According to r2SCAN, δ′-LiAl3 (space group Pm-3m) has a cell volume per atom of 16.0 Å3/atom.

At the PBE level, Y2Mn3IrSi4 (space group C2/m, #12) shows a magnetization M of 0.00 μB/atom.

At the r2SCAN linear response, Monte Carlo level, CsMoF4 (space group P4/mmm, #123) shows an antiferromagnetic ordering temperature T_N from linear-response exchange parameters of 161 K.

According to r2SCAN, Y2MgPd2 (space group P4/mbm) has a formation energy of -0.78 eV per atom.

According to PBE, AlOCl (space group Pmmn, #59) has a cell volume per atom of 17.2 Å3/atom. Experiment gives it a volume of 16.71 Å³/atom (diffraction).

According to optB86b-vdW, Cd(NH2)I (space group Pmma, #51) has a magnetization M of 0.00 μB/atom.

At the r2SCAN level, KCu4Se3 (space group P4/mmm, #123) shows a compression modulus of 46 GPa.

At the PBE level, Li5Mg2Rh2As3 (space group P3m1, #156) shows a formation energy of -0.54 eV per atom.

According to r2SCAN+rVV10, CsK4Br5 (space group I4/mmm) has a cell volume per atom of 38.0 Å3/atom.

According to r2SCAN+rVV10, PdCl2 (space group P-3, #147) has a density of 4.29 g/cm3, a signed distance to the hull of all other phases (positive above) of 79 meV/atom and a cohesive energy of 2.99 eV per atom. Experiment gives PdCl2 (phase not stated) a density of 4 g/cm³ (291 K) and a cohesive energy of 2.83 eV per atom (heats of formation).

At the HSE06 level, CuCl (space group Pa-3) shows a computed energy gap of 2.23 eV. When CuCl (F-43m) is measured, the band gap is 3.4 eV.

At the r2SCAN+rVV10 level, Cs2HgSnPo4 (space group I-42m) shows a compression modulus of 17 GPa.

At the PBE level, Ta2Mo3B4 (space group Pmmn, #59) (without spin polarization) shows a formation energy of -0.58 eV per atom.

At the LDA level, TiCrAs (space group P-62m, #189) shows a formation energy of -0.68 eV per atom.

According to PBE, Cs3CuF6 (space group Fm-3m, #225) has a cell volume per atom of 21.6 Å3/atom.

According to PET-OMat, by classical dynamics at 300 K, Mn4VO5 (space group C2/m, #12) (temperature: 1200) has an α_L(300 K) from MD with a universal MLIP of 16.3 ×10⁻⁶ K⁻¹.

According to r2SCAN, BaAgP7 (space group P2_1, #4) has a magnetization M of 0.00 μB/atom.

According to r2SCAN, Mn2Rh2B (space group P4/mmm, #123) has a magnetization M of 0.00 μB/atom.

At the r2SCAN+rVV10 level, KTlCl4 (space group I-4, #82) shows a computed energy gap of 2.67 eV.

According to PBE, LaCo2 (space group Cmcm, #63) has a formation energy of -0.01 eV per atom.

According to r2SCAN, CsWSbO6 (space group Ima2, #46) has a magnetization M of 0.00 μB/atom.

According to r2SCAN+rVV10, Eu4BiSbO (space group I4mm, #107) has a cell volume per atom of 28.5 Å3/atom.

According to r2SCAN, Li3Nb4S8 (space group P-3m1, #164) has a formation energy of -1.45 eV per atom.

At the PBE level, KCu2VSe4 (space group Ama2) shows a computed direct band gap of 0.91 eV.

At the PBE level, CsAl(CO3)2 (space group C2, #5) shows a magnetization M of 0.00 μB/atom.

According to r2SCAN+rVV10, Zr2TeBr6 (space group C2/m, #12) has a density of 4.52 g/cm3, a signed distance to the hull of all other phases (positive above) of 24 meV/atom and a cohesive energy of 4.07 eV per atom.

According to r2SCAN+U, Li2FeTeO6 (space group P1, #1) has a maximum local moment m_max of 3.36 μB.

According to a study of an altermagnet's splitting in HSE06 (with r2SCAN+U's k-mesh correction), FeTiO3 (space group Cc, #9) (remark: from a coarse k-mesh) has a mean AM spin splitting at the HSE06 level of 0.023 eV.

At the r2SCAN+rVV10 level, Ba4(Se2)(HF2)2F4 (space group I4/mmm, #139) shows a cell volume per atom of 19.8 Å3/atom.

At the r2SCAN level, Hf5Ni4Rh2As6 (space group P1) shows a computed direct band gap of 1.02 eV.

At the r2SCAN+D4 level, (PCl4)(Cl2)(Br3) (space group P1) shows a computed direct band gap of 2.38 eV.

At the r2SCAN level, LaMnC (space group P4/nmm) (remark: the magnetic order is undecided) shows a magnetization M of 0.58 μB/atom.